DFT results

Q: What does LDA give for WC-type NbN in P-6m2?
A: The density of states within about 0.2 eV of the Fermi level is 0.129 states/eV per atom, the shear modulus (Hill average) is 236.0 GPa, the Young's modulus (Hill average) is 579.3 GPa, the elastic constant C11 is 626.6 GPa, the elastic constant C12 is 232.7 GPa and the elastic constant C13 is 159.0 GPa.
In experiments on NbN (hexagonal epsilon, P63/mmc), the shear modulus is 201 GPa (ceramic, 300 K, ultrasonic measurements). In experiments on NbN (ε, hexagonal, P63/mmc), the Young's modulus is 483.4 GPa.

Task: estimate the LDA result for wurtzite AlN in P63mc.
Answer: computed band gap 4.19 eV
In the lab, AlN (P63mc) shows a band gap of 6.2 eV (adamantine, 300 K).

Task: estimate the PBE result for tetragonal TiPbO3 in P4mm (under 8 GPa pressure).
Answer: volume 12.2 Å³ per atom
In the lab, TiPbO3 (P4mm) at ambient pressure shows a volume of 12.62 Å³/atom (298 K, diffraction).

Task: estimate the PBEsol on HSE06 bands+SOC result for T2-Al2MgC2 in P-3m1 (uniaxially strained by -1% along [11-20]).
Answer: electron mobility at 300 K (mean over directions) 223.8 cm²/(V s), electron mobility at 300 K (along the stress) 216.5 cm²/(V s), electron mobility at 300 K (across the stress, on average) 227.6 cm²/(V s), hole mobility at 300 K (mean over directions) 57.52 cm²/(V s), hole mobility at 300 K (along the stress) 26.59 cm²/(V s) and hole mobility at 300 K (across the stress, on average) 72.98 cm²/(V s)

Task: estimate the GW (G₀W₀@LDA) result for Li3Sb in Fm-3m.
Answer: computed smallest direct gap 3.191 eV
As measured, Li3Sb (Fm-3m) has a smallest direct gap of 3.1 eV (film, optical).

Task: estimate the SevenNet-l3i5 (machine-learned potential) result for tetragonal HgMgS2 in P-4m2 (+1% biaxial strain parallel to (001)).
Answer: energy relative to the unstrained cell 0.660 meV/atom and mean in-plane stress, positive in tension 0.421 GPa

Task: estimate the PET-OMat-S (machine-learned potential) result for CsCl-type LaMg (uniaxially strained by -1% along [001]).
Answer: energy relative to the unstrained cell 0.131 meV/atom and uniaxial stress, positive in tension -0.127 GPa

Task: estimate the PBEsol result for cubic WIn3 in Fm-3m.
Answer: volume 20.6 Å³ per atom

Q: What does PBE0@PBE give for rhombohedral B2PSb in R3m (uniaxially strained by -3% along [0001])?
A: The computed smallest direct gap is 2.861 eV.

Task: estimate the PET-OMat-S+D3(BJ) (machine-learned potential) result for wurtzite ZnO in P63mc.
Answer: mean lattice thermal conductivity at 300 K 47.09 W/(m K), lattice thermal conductivity across the c axis at 300 K 43.44 W/(m K), lattice thermal conductivity along the c axis at 300 K 54.41 W/(m K) and mean lattice thermal conductivity at 300 K with a single isotope of each element 52.40 W/(m K)
In the lab, it shows a thermal conductivity of 54 W/(m K) (hexagonal, 300 K, mean over crystal axes), a thermal conductivity of 60 W/(m K) (wurtzite, in the basal plane) and a thermal conductivity of 54 W/(m K) (single crystal, along c, 300 K).

Q: What does PBEsol give for smithsonite (ZnCO3) in R-3c?
A: The static permittivity is 10.0.
In experiments on it, the static permittivity is 9.58 (powder, coaxial line at 900 MHz).

Q: What does PBEsol+SOC give for TiMo in Pm-3m?
A: The energy of formation is -0.05 eV per atom.

Task: estimate the PBE+D3(BJ) result for hexagonal GeSiC2 in P-6m2 (under uniaxial strain of -3% in the [1-100] direction, other dimensions fixed).
Answer: energy relative to the unstrained cell 20.40 meV/atom and uniaxial stress, positive in tension -15.18 GPa

Task: estimate the WC result for hexagonal WTa2CN2 in P-6m2.
Answer: energy of formation -0.74 eV per atom

Q: What does PET-OMat-S (machine-learned potential) give for cubic InP in F-43m (uniaxially strained by -1.5% along [001])?
A: The energy relative to the unstrained cell is 0.886 meV/atom and the uniaxial stress, positive in tension is -0.735 GPa.

Task: estimate the PBEsol result for tetragonal TaTiCN in P4/mmm.
Answer: lowest optical phonon at the zone centre (negative if imaginary) 216.7 cm⁻¹, resistivity from phonons at 300 K (in the basal plane) 19.11 μΩ cm, resistivity from phonons at 300 K (along c) 15.01 μΩ cm, electron-phonon coupling constant λ 0.809 and electrons' mean free path at 300 K 4.540 nm

Q: What does PBEsol give for delafossite GaCuO2 (under 15 GPa pressure)?
A: The lattice constant a is 2.871 Å, the lattice constant c is 16.97 Å, the density is 6.795 g/cm³, the mean distance to the nearest neighbour is 1.844 Å, the shortest distance from O to its first shell of neighbours is 1.810 Å and the longest distance from O to its first shell of neighbours is 1.946 Å.
As measured, GaCuO2 (R-3m) at ambient pressure has a density of 6.034 g/cm³ (X-ray). As measured, GaCuO2 (delafossite, R-3m) at ambient pressure has a = 2.98 Å.

Q: What does optB88-vdW give for PtS in P42/mmc (-0.5% uniaxial strain along [001])?
A: The computed band gap is 0.31 eV.
As measured, unstrained PtS (P42/mmc) has an optical gap of 0.8 eV (300 K, direct).

Task: estimate the HSE06@PBE result for cubic AgNa3Br4 in Pm-3m.
Answer: computed band gap 2.61 eV

Task: estimate the r2SCAN result for Pt2Si in I4/mmm (+3% biaxial strain in the (001) plane, other dimensions held).
Answer: lowest optical phonon at the zone centre (negative if imaginary) 125.7 cm⁻¹

Q: What does HSE06@PBE give for trigonal ZnMgO2 in P3m1 (under uniaxial strain of +4.5% in the [0001] direction, other dimensions fixed)?
A: The computed band gap is 3.37 eV.
When Mg0.5Zn0.5O (alloy) is measured, the band gap is 4.5 eV (film).

Task: estimate the PBEsol result for cubic AlAg2Sc in Fm-3m (at the lattice parameters of LiAg2Al).
Answer: density of states within about 0.2 eV of the Fermi level 0.356 states/eV per atom and mean Fermi velocity 6.136 10⁵ m/s

Q: What does rSCAN give for rhombohedral NaSbSe2 in R-3m?
A: The volume is 25.8 Å³ per atom.

Q: What does PET-OMAD-S (machine-learned potential) give for hexagonal BeHf3 in P63/mmc?
A: The elastic constant C44 is 45.42 GPa, the highest zone-centre vibration of the computed cell is 353.6 cm⁻¹, the energy of mixing from Be and Hf in the P63/mmc structure is 109.9 meV/atom, the Poisson's ratio (Hill average) is 0.337, the longitudinal speed of sound in a polycrystal is 3.462 km/s and the transverse speed of sound in a polycrystal is 1.715 km/s.

Q: What does r2SCAN give for L10 AlTi?
A: The resistivity times mean free path, ρλ (in the basal plane) is 8.533 10⁻¹⁶ Ω m² and the resistivity times mean free path, ρλ (along c) is 10.71 10⁻¹⁶ Ω m².

Task: estimate the PBEsol result for α-NiS in P63/mmc (at 15 GPa).
Answer: resistivity from phonons at 300 K (in the basal plane) 43.40 μΩ cm, resistivity from phonons at 300 K (along c) 23.01 μΩ cm and electrons' mean free path at 300 K 3.592 nm

Q: What does PBEsol give for B1 PbSe?
A: The Poisson's ratio (Hill average) is 0.263, the longitudinal speed of sound in a polycrystal is 3.357 km/s, the transverse speed of sound in a polycrystal is 1.905 km/s and the elastic Debye temperature is 206.8 K.
In the lab, it shows a Poisson's ratio of 0.291 (isotropic average of measured elastic constants), a longitudinal speed of sound of 3200 m/s (300 K, ultrasonic pulse-echo), a transverse speed of sound of 1760 m/s (NaCl type) and a Debye temperature of 138 K (cubic, single crystal).

Q: What does EAM (force field) give for cubic W in Im-3m (-2% biaxial strain parallel to (111))?
A: The volume is 15.1 Å³ per atom.
In the lab, unstrained W (Im-3m) shows a volume of 15.85 Å³/atom (diffraction).

Q: What does PBEsol give for cubic LiNa7Se4 in P-43m?
A: The shear modulus (Hill average) is 14.59 GPa, the Young's modulus (Hill average) is 36.92 GPa, the highest zone-centre vibration of the computed cell is 260.9 cm⁻¹, the energy of mixing from Li2Se and Na2Se in the Fm-3m structure is 19.57 meV/atom, the Poisson's ratio (Hill average) is 0.265 and the longitudinal speed of sound in a polycrystal is 4.127 km/s.

Q: What does r2SCAN give for rock salt TiC (+0.8% biaxial strain parallel to (110))?
A: The volume is 10.3 Å³ per atom.
Measurements on unstrained TiC (Fm-3m) find a volume of 10.13 Å³/atom (diffraction).

Q: What does PBE+rVV10L give for trigonal AlAgTi2 in P3m1 (remark: doubtful)?
A: The density of states within about 0.2 eV of the Fermi level is 0.561 states/eV per atom.

Task: estimate the PBEsol result for ScAlN2 in R-3m (-0.8% biaxial strain in the (0001) plane).
Answer: elastic constant C33 534.4 GPa, elastic constant C44 152.0 GPa, energy relative to the unstrained cell 2.300 meV/atom, mean in-plane stress, positive in tension -4.695 GPa, Poisson's ratio (Hill average) 0.217 and longitudinal speed of sound in a polycrystal 10.48 km/s